Simulation summary

At the PET-OMAD-S (machine-learned potential) level, ordered Hf₀.₅Zr₀.₅B₂ (space group Pmmm) shows a G_VRH of 207.3 GPa, a modulus of elasticity (Hill average) of 477.6 GPa, a polycrystalline Poisson's ratio ν (Hill average) of 0.152, a longitudinal wave speed c_L in a polycrystal of 7.606 km s⁻¹, an aggregate shear-wave velocity V_S of 4.872 km s⁻¹ and a Debye temperature derived from elastic moduli of 741.7 K. As measured, Hf0.5Zr0.5B2 (alloy, P6/mmm) has a Young's modulus of 528.2 GPa (98% dense, micro-indentation).

According to vdW-DF, GaPOS₃ (space group P1) ([001] axis strained uniaxially by -1.2%) has a strain energy E_s of 0.254 meV atom⁻¹ and a uniaxial stress (tension positive) of -0.294 GPa.

According to PBEsol, ordered Ta₀.₅Nb₁.₅Ru (space group Amm2) has a density of electronic states g(E) within roughly 0.4 eV on either side of the Fermi level of 0.861 states/eV per atom, a G_VRH of 65.64 GPa, a modulus of elasticity (Hill average) of 180.3 GPa, an ω_max(Γ) of the simulation cell of 251.6 1/cm, a formation energy referenced to the I4/mmm phases of Ta₂Ru and Nb₂Ru of -2.017 meV atom⁻¹ and a polycrystalline Poisson's ratio ν (Hill average) of 0.373.

At the vdW-DF-cx level, Al₂BP₃ (space group P3m1) shows a volume per atom of 17.6 Å^3/atom.

At the r²SCAN level, magnesium palladium telluride (MgPd₅Te) (space group P4/mmm) shows a resistivity ρ at 300 K of 21.8 uOhm cm.

At the SG4 level, L12 Pt₃Hf (remark: without LO-TO splitting) shows a highest optical phonon frequency at Γ of 171 1/cm.

At the PBEsol level, the Ta-Al compound Ta₂Al₃ (space group C2/m) (cell parameters taken from V₂Al₃) shows a density of electronic states g(E) within roughly 0.2 eV on either side of the Fermi level of 0.434 states/eV per atom, a free-carrier plasma energy averaged over all directions of 4.212 eV and a bulk resistivity × MFP, directional mean of 14.90 10⁻¹⁶ Ω m².

According to BEEF-vdW, zirconium titanium silicide (ZrTi₂Si₂) (space group P4/mbm) has a formation energy of -0.74 eV/atom.

At the HSE06 level, BaNiZnCl6 (space group P312) shows a lowest optical phonon frequency at Γ (imaginary shown as negative) of 58.20 1/cm.

According to PET-OMat-S (machine-learned potential), B3AlN2As2 (space group Cm) (remark: without LO-TO splitting) has a highest optical phonon frequency at Γ of 848 1/cm.

At the HSE06 level, ordered Al₀.₅In₀.₅GaS₂Se (space group P1) ([010] axis strained uniaxially by +0.8%) shows a calculated E_g^dir of 1.794 eV, a strain energy E_s of 0.209 meV atom⁻¹ and a uniaxial stress (tension positive) of 0.342 GPa.

According to r²SCAN, ReO3-type ZrCaF₆ (+2.4% biaxial strain in (001), no Poisson relaxation) has a strain energy E_s of 10.71 meV atom⁻¹ and a mean in-plane stress σ_∥ (positive = tensile) of 3.383 GPa.